Q: What does DD-r²SCANH with spin-orbit coupling give for Cu₂GeI₄ [C2/m]?
A: The theoretical band gap E_g is 3.06 eV.

Q: What does r2SCAN give for Li₂KSb [P6₃/mmc]?
A: The theoretical band gap E_g is 0.96 eV.

Q: What does HSE06 give for Ga₂BeO₄ [I-42d]?
A: The theoretical band gap E_g is 4.76 eV.

Q: What does HSE06 give for Ti₂Mg₃O₅ [P-3m1]?
A: The theoretical band gap E_g is 1.16 eV.

Task: estimate the HSE06 result for tetragonal PbTiO3 [P4mm].
Answer: theoretical band gap E_g 3.01 eV

Task: estimate the r²SCAN+rVV10 result for Yb2SbH [P4/nmm].
Answer: theoretical band gap E_g 0.00 eV

Q: What does r²SCAN+rVV10 give for TaV [R-3m]?
A: The theoretical band gap E_g is 0.00 eV.

Q: What does HSE06 give for CdBa₂O₂Br₂ [C2/m]?
A: The theoretical band gap E_g is 4.76 eV.

Task: estimate the HSE06 result for Li2Ce4N4S3 [R3m].
Answer: theoretical band gap E_g 2.04 eV

In experiments on BiI3 (R-3), the optical gap is 2.06 eV (the lowest bright exciton, at 50 K, by optical reflectance, on a single crystal).
Task: estimate the optB86b-vdW result for rhombohedral bismuth iodide [R-3].
Answer: theoretical band gap E_g 2.33 eV

Experiment gives PbF2 (Fm-3m) a band gap of 5.0 eV (CaF2 type, approximate).
Task: estimate the HSE06 result for cubic lead difluoride.
Answer: theoretical band gap E_g 5.73 eV

Q: What does HSE06 give for InBe₂AgTe₄ [I-4]?
A: The theoretical band gap E_g is 1.62 eV.

Q: What does HSE06+D3 give for KNb₃O₁₂Se₂ [R-3m]?
A: The theoretical band gap E_g is 4.44 eV.

Q: What does r2SCAN give for Au₄ThCs [P6/mmm]?
A: The theoretical band gap E_g is 0.00 eV.

Task: estimate the r²SCAN+rVV10 result for CaSrSeCl₂ [P3m1].
Answer: theoretical band gap E_g 3.79 eV

Q: What does DD-RSH-CAM give for Na₄KCl₅ [R-3m]?
A: The theoretical band gap E_g is 8.93 eV.